Within DFT-PBE, As3SbSeTe5 [Cm, No. 8] is found to have an enthalpy of formation of -0.05 eV atom⁻¹. Within rev-vdW-DF2, PaN [P63/mmc, No. 194] is found to have an electronic density of states near the Fermi level (within about 0.2 eV) of 1.074 states/eV per atom and an E − E_rocksalt of 500.7 meV per atom. Within HSE06@PBE, Ba2YTaO6 [Fm-3m] is found to have a calculated direct band gap of 5.160 eV. Experiment gives it a band gap of 4.6 eV (powder, diffuse reflectance). Cu2InGaO4 [C2/m] (-2% uniaxial strain along [001]) was studied in r2SCANh+D4, where its calculated direct band gap equals 1.835 eV. Within DFT (r2SCAN), Ba2Mn2OSe2F2 [I4/mmm, No. 139] (spins ferromagnetic) is found to have a highest spin moment of any atom of 4.440 Bohr magnetons. AgCuIn2Se4 [C2, No. 5] was studied in DFT-PBEsol, where its volume equals 26.3 A^3/atom. Within MACE-MPA-0 (machine-learned potential), AuAgGa2 [Fm-3m, No. 225] is found to have an enthalpy of formation of -0.04 eV atom⁻¹. Within PET-OMAD-S (machine-learned potential), In [I41/amd, No. 141] is found to have a volume of 26.5 A^3/atom. In the lab, In (I4/mmm) shows a volume of 26.02 Å³/atom (diffraction). Within PET-OMat-S (machine-learned potential), GeSi2 [Imma] (at 4.5 GPa) (remark: without LO-TO splitting) is found to have a highest phonon wavenumber at q = 0 (without LO–TO splitting) of 518 cm^-1. ordered Si0.5Sn0.5 [Pmma, No. 51] (+1.5% biaxial strain in the (001) plane, other dimensions held) was studied in GFN1-xTB (tight binding) (remark: without LO-TO splitting), where its highest phonon wavenumber at q = 0 (without LO–TO splitting) equals 429 cm^-1. CuO [P42/mmc, No. 131] was studied in DFT-PBE, where its electronic density of states near the Fermi level (within about 0.2 eV) equals 0.555 states/eV per atom and its Fermi-surface average of vF equals 2.985 10⁵ m/s. HfSi [Pm-3m, No. 221] was studied in optB88-vdW, where its calculated band gap equals 0.00 eV.